DFT results

Formula	Space group	Functional	Cell volume per atom [A^3/atom]	experiment
HfZr3N2	R-3m	r2SCAN+rVV10	15.9	-
S1 Te2 Y1	Cmcm	r2SCAN+D4	26.9	-
Al20 Gd11 Lu1 O48	F222	DFT (r2SCAN)	11.0	-
Al2 Pd13	C2/m	DFT (PBEsol)	14.4	-
Ag2 Hg1 I2 S1	Cmc21	HSE06+D3	29.9	volume 30.60 Å³/atom (diffraction)
cubic K2Sn2O3	-	r2SCAN+rVV10	20.2	K2Sn2O3 (R-3m): volume 21.28 Å³/atom (diffraction)
Co1 Ir2	Immm	DFT (r2SCAN)	13.2	-
Be1 Ga2 N4 Si1	I-4	DFT (r2SCAN)	9.7	-
Cu1 Fe1 O3	R-3	r2SCAN+U	9.8	-
Cd1 Ce2 Sb4	P-4m2	r2SCAN+rVV10	29.1	-
Ir1 Ni3 Si8	Pm-3m	DFT (r2SCAN)	13.6	-
Bi2Sb2Te2S	R-3m	r2SCAN+D4	31.6	-
C1 Hf6 N5	C2/m	DFT (r2SCAN)	11.8	-
B4 Mo1 Ta2 Ti3	P2/m	DFT (r2SCAN)	11.9	-
Ag4Zn3	I4/mmm	r2SCAN+rVV10	15.5	-
Ga4 O9 V2	C2/m	hybrid DFT (HSE06)	10.7	-